DFT results

r²SCAN predicts that ZrMnO3 (R3c) (remark: without LO-TO splitting) has a highest phonon wavenumber at q = 0 (without LO–TO splitting) of 729 cm-1.
r2SCAN+U predicts that NiMgGe2O6 (R3) (remark: without LO-TO splitting) has a highest phonon wavenumber at q = 0 (without LO–TO splitting) of 711 cm-1.
r²SCAN gives AgGaSiO4 (R3c) (remark: without LO-TO splitting) a highest phonon wavenumber at q = 0 (without LO–TO splitting) of 1085 cm-1.
HSE predicts that alpha-quartz germanium oxide (P3121) (remark: without LO-TO splitting) has a highest phonon wavenumber at q = 0 (without LO–TO splitting) of 971 cm-1. Experiment gives it a highest zone-centre phonon of 960 cm⁻¹ (Raman).
HSE gives Zr7Ba2O16 (R-3) (remark: without LO-TO splitting) a highest phonon wavenumber at q = 0 (without LO–TO splitting) of 769 cm-1.
r2SCANh gives hexagonal dilithium peroxide (P63/mmc) (remark: without LO-TO splitting) a highest phonon wavenumber at q = 0 (without LO–TO splitting) of 876 cm-1. Experimentally, Li2O2 (P63/mmc) has a highest zone-centre phonon of 790 cm⁻¹ (powder, Raman).
r²SCAN predicts that Ga2Te3 (Cc) (remark: without LO-TO splitting) has a highest phonon wavenumber at q = 0 (without LO–TO splitting) of 232 cm-1.
HSE gives Sr2SnO4 (P42/ncm) (remark: without LO-TO splitting) a highest phonon wavenumber at q = 0 (without LO–TO splitting) of 761 cm-1.